DFT results

Q: What does PBEsol give for Pr2MnN2Cl2 in I4/mmm?
A: The ΔH_f is -1.60 eV/atom.

Task: estimate the PBEsol result for AlB2-type HfB2 in P6/mmm (+2.4% (0001) biaxial strain, out-of-plane dimension fixed).
Answer: electronic density of states near the Fermi level (within about 0.2 eV) 0.111 states/eV per atom, E_strained − E_unstrained 22.69 meV atom⁻¹ and average in-plane normal stress (+ tensile, − compressive) 14.90 GPa

Q: What does HSE06 give for CaF2 in Fm-3m?
A: The calculated lowest direct bandgap is 9.407 eV.
Measurements on it find a smallest direct gap of 12.1 eV (far-UV reflectance).

Task: estimate the MS2 result for rhombohedral MgLa2WO6 in R-3 (+2.4% equibiaxial strain in (11-20)).
Answer: electronic density of states near the Fermi level (within about 0.2 eV) 0.413 states/eV per atom

Task: estimate the PBE result for rhombohedral ordered SnS1.75Se0.25 in R3m.
Answer: volume per atom 24.9 Å^3/atom

Q: What does PBE+D3(BJ) give for hexagonal AsVSe4 in P-6m2?
A: The density is 5.858 g/cc, the mean nearest-neighbour distance is 2.575 Å, the lattice parameter along the a axis is 3.355 Å, the lattice constant c is 12.85 Å and the average distance from the As site to its 6 nearest neighbors is 2.649 Å.

Task: estimate the PBE+D3(BJ) result for hexagonal WS2 in P6_3/mmc.
Answer: reciprocal of the direction-averaged inverse hole effective mass 0.630 m0
When WS2 (single layer, P63/mmc) is measured, the hole mass is 0.4 m_e (monolayer, film, 110 K, ARPES).

Task: estimate the PBEsol result for orthorhombic SnWO5 in Pmn2_1 (remark: doubtful: it includes the strain energy of another functional's geometry).
Answer: ΔH_f -1.83 eV/atom

Q: What does HSE06@PBE give for trigonal ordered Ge0.125Si0.875C in P3m1 (strained +2.25% in shear between [1-100] and [0001])?
A: The calculated lowest direct bandgap is 4.329 eV.

Q: What does PET-MAD-S 1.6 (machine-learned potential) give for tetragonal HfSi5N8 in I-4 (remark: doubtful: the cell is unstable against strain in DFT)?
A: The elastic tensor component C44 is 138.2 GPa, the ν_H is 0.329, the polycrystalline longitudinal sound velocity is 8.612 km s⁻¹, the S-wave velocity of the polycrystalline material is 4.348 km s⁻¹ and the θ_D from elastic constants is 663.9 K.

Q: What does r²SCAN+D4 give for a freestanding sheet of ordered AlSe0.5S0.5 (biaxial strain ε_∥ = +3%) (remark: doubtful)?
A: The reciprocal of the direction-averaged inverse hole effective mass is 2.581 m0.

Task: estimate the PBEsol result for rhombohedral CdGePAs in R3m.
Answer: lattice parameter along the a axis 4.102 Å, lattice constant c 19.93 Å, density 4.991 g/cc, mean nearest-neighbour distance 2.390 Å, minimum first-shell distance around Cd 2.468 Å and longest Cd bond length in the first coordination shell 2.694 Å

Task: estimate the HSE06@PBE result for orthorhombic ordered Sn0.5Ge0.5S in Cmc2_1.
Answer: calculated lowest direct bandgap 1.574 eV

Task: estimate the PET-OMAD-S (machine-learned potential) result for In3Ga3PSb5 in Cm (remark: without LO-TO splitting).
Answer: ω_max(Γ) 320 cm-1

Q: What does r2SCAN give for TiO2 in P3221?
A: The calculated E_gap is 3.86 eV.
Measurements on TiO2 (phase not stated) find a band gap of 3.0 eV (298 K).

Task: estimate the LDA result for trigonal ordered W0.75Mo0.25Se1.75Te0.25 in P3m1 (+2% uniaxial deformation along [1-100]).
Answer: calculated lowest direct bandgap 0.869 eV

Task: estimate the SevenNet-0 (machine-learned potential) result for hexagonal ZrTi2 in P6/mmm.
Answer: volume per atom 19.4 Å^3/atom

Task: estimate the PBE result for trigonal Ga2AlP3 in P3m1.
Answer: calculated E_gap 1.65 eV

Task: estimate the LDA result for rhombohedral SnAs2Se2Te2 in R3m.
Answer: calculated E_gap 0.00 eV

Task: estimate the SevenNet-l3i5 (machine-learned potential) result for monoclinic CoPt3Ni2 in C2/m (-0.75% equibiaxial strain in (001)).
Answer: volume per atom 13.5 Å^3/atom

Q: What does Tersoff (force field) give for monoclinic ordered Ge0.25Si0.75 in P2_1/m (under 1.5 GPa pressure) (remark: without LO-TO splitting)?
A: The ω_max(Γ) is 539 cm-1.
In the lab, Ge0.25Si0.75 (diamond-type random alloy, Fd-3m) shows a highest zone-centre phonon of 502 cm⁻¹ (film, 300 K, Raman scattering).

Task: estimate the GW (G0W0 from PBE) result for orthorhombic NaO in Immm.
Answer: calculated E_gap 5.04 eV

Q: What does PBEsol give for TiNbO4 in Cmmm (+1.12% shear strain between [001] and [010])?
A: The electronic density of states near the Fermi level (within about 0.2 eV) is 0.569 states/eV per atom, the E_strained − E_unstrained is 0.427 meV atom⁻¹ and the shear stress component is 1.107 GPa.

Q: What does PET-OMat-S (machine-learned potential) give for tetragonal Mn2RhPd in P4/mmm (remark: not the ground state)?
A: The volume per atom is 14.7 Å^3/atom.

Task: estimate the PBEsol result for hexagonal Sc2LuAlO6 in P-6m2.
Answer: reciprocal of the direction-averaged inverse hole effective mass 1.127 m0

Q: What does LDA give for rhombohedral ordered Hf0.5Zr0.5NiSn in R3m (+2% [0001] uniaxial strain, lateral dimensions fixed)?
A: The conduction-band effective mass is 0.52 m0.

Q: What does PBE give for Sr8V3Rh2 in P-4m2?
A: The total magnetic moment per atom is 0.00 μ_B/atom.

Task: estimate the PET-OMAD-S (machine-learned potential) result for rhombohedral PbIn in R-3m.
Answer: ΔH_f 0.00 eV/atom
When PbIn (alloy, Fm-3m) is measured, the formation enthalpy is 2.594 kJ/mol (315 K, liquid tin solution calorimetry).

Q: What does PBEsol give for matlockite (PbFCl)?
A: The lattice parameter along the a axis is 4.068 Å, the lattice constant c is 7.193 Å, the density is 7.299 g/cc, the mean nearest-neighbour distance is 2.702 Å, the minimum first-shell distance around Cl is 3.061 Å and the longest Cl bond length in the first coordination shell is 3.570 Å.
When PbFCl (P4/nmm) is measured, a = 4.11, c = 7.233 Å (matlockite) and the density is 7.05 g/cm³ (matlockite).

Task: estimate the PBE result for monoclinic ordered CdS0.5Se0.25Te0.25 in Pm.
Answer: conduction-band effective mass 0.08 m0

Q: What does r2SCAN give for cubic BaLaFe2O6 in Fm-3m?
A: The electronic density of states near the Fermi level (within about 0.2 eV) is 0.238 states/eV per atom, the near-E_F spin polarization is -17.84 % and the highest spin moment of any atom is 3.483 Bohr magnetons.

Q: What does PBEsol give for monoclinic ScCu2InO4 in C2/m (+3.6% (100) biaxial strain, out-of-plane dimension fixed)?
A: The mean nearest-neighbour distance is 1.929 Å, the minimum first-shell distance around O is 1.837 Å and the longest O bond length in the first coordination shell is 1.845 Å.